- Sc4HfN4 in R-3m: DFT (PBEsol) volumetric mass density 6.04 g/cm³, energy above the convex hull of competing phases 23 meV/atom, total DOS at the Fermi energy 0.34 per eV per atom
- CaLaCd4 in No. 44: DFT (r2SCAN) heat of formation -0.40 eV per atom
- Sc2Rh5Si in No. 65: DFT (r2SCAN) shear modulus 92 GPa, Young modulus 239 GPa
- Cu2ZnSnTe2Se2 in C2, neutral Te vacancy, Te-rich: r²SCAN+rVV10 E_f 1.73 eV
- BiTe2 in No. 12: rev-vdW-DF2 net magnetization 0.00 μB/atom
- Sc4Rh2In5 in P2/m, (10-1) surface: DFT (r2SCAN) vacuum work function 4.44 eV
- (0 1 0) Ni2HfGe surface in No. 63, no spin: DFT (r2SCAN) γ_surf 1.98 J/m^2
- HgBe2Se3 in Fdd2: hybrid DFT (HSE06) computed smallest direct gap 2.55 eV
- (01-18) HgZnS2 surface in No. 160: r²SCAN+rVV10 γ_surf 0.48 J/m^2
- TiRhCu2 in No. 99: r²SCAN+rVV10 shear modulus 48 GPa, Young modulus 131 GPa
- SrHfZr2N4 in No. 160: DFT (r2SCAN) heat of formation -1.77 eV per atom
- (1 1 0) KGaTe2 surface in No. 122, sites: 1: RPA, on RPBE's structures (remark: relaxed again to a c axis 16% longer than its try's) hydrogen adsorption energy in the random phase approximation 0.85 eV
- NbSeS in No. 164: r²SCAN+D4 interlayer sliding barrier 1.53 meV/Å², interlayer sliding barrier (at the harder gap if there are two) 2.27 meV/Å²
- ErCuS2 in No. 62: hybrid DFT (HSE06) (remark: 4f levels left out) computed E_g 2.63 eV
- Ca3Zn3Te2O12 in Ia-3d: hybrid DFT (HSE06) computed E_g 4.29 eV
- elemental silver in No. 221, no spin: DFT (r2SCAN) atomic volume 17.6 Å^3/atom [experimental value: Ag (Fm-3m): volume 16.87 Å³/atom (diffraction)]
- (0 1 2) HfZr2C2 surface in No. 70: DFT (r2SCAN) γ_surf 2.24 J/m^2
- (3 3 1) fcc iridium surface in No. 225: r²SCAN+rVV10 γ_surf 3.48 J/m^2
- SrGe4O9 in P321: DFT (r2SCAN) net magnetization 0.00 μB/atom
- Mg3MoO6 in No. 146: hybrid DFT (HSE06) net magnetization 0.00 μB/atom
- TaMo3B2C2 in No. 38: DFT (r2SCAN) volumetric mass density 10.14 g/cm³, energy above the convex hull of competing phases 34 meV/atom, cohesion energy 7.00 eV per atom, total DOS at the Fermi energy 0.25 per eV per atom
- Al2BiP in No. 122: DFT (r2SCAN) net magnetization 0.00 μB/atom
- D019 Co3Pt in P63/mmc: DFT (r2SCAN) mean formation energy of a set of vacancies 1.86 eV
- TiSnF6 in No. 225: PBE0 atomic volume 19.5 Å^3/atom
- Sn3GeO5 in P21, interstitial Ni: the study of a defect (r²SCAN, against HSE06's band edges) defect formation enthalpy at mid-gap E_F under the growth conditions most favourable to the defect 1.82 eV, ΔE_f of the interstitial (E_F at mid-gap, μ of the pure element) 1.29 eV
- antiperovskite Ca3SbN: r²SCANh heat of formation -1.31 eV per atom
- CeIrCd2 in Cmcm, (010) surface: DFT (r2SCAN) r2SCAN E_ads(N2, molecular) -0.29 eV
- MgIn2GeN4 in No. 7: DFT (r2SCAN) volumetric mass density 5.86 g/cm³, energy above the convex hull of competing phases 12 meV/atom, cohesion energy 4.09 eV per atom
- Ca3MoO6 in No. 148: DFT (r2SCAN) atomic volume 13.8 Å^3/atom
- CaRu2B2 in No. 139: DFT (PBEsol) net magnetization 0.00 μB/atom
- Al31Ge16AsTe16 in P2: DFT (r2SCAN) shear modulus 28 GPa, Young modulus 71 GPa
- tin sesquioxide in No. 14, H_i: the study of a defect in DD-RSH-CAM (with r²SCAN+rVV10's lattice and size correction) donor ionisation energy E_C − E_D calculated with DD-RSH-CAM 0.62 eV, acceptor charge transition level (CTL) of the defect above E_V in DD-RSH-CAM 2.39 eV, distance of the deepest charge transition level from the closer band edge, calculated with DD-RSH-CAM 0.62 eV, E_f(H_i⁺) at the VBM (DD-RSH-CAM, relative to H2 gas) -0.65 eV